Calculated properties

r2SCAN run on BiNbO4 (space group Cc) finished: atomic volume = 14 Å3/atom [measured: BiNbO4 (P-1): volume 13.55 Å³/atom (diffraction)]
r²SCAN+U run on VO (space group Pmmn) finished: saturation magnetization = 0.00 T, energetic preference for ferromagnetism over the lowest-lying alternative ordering = -329.4 meV per magnetic atom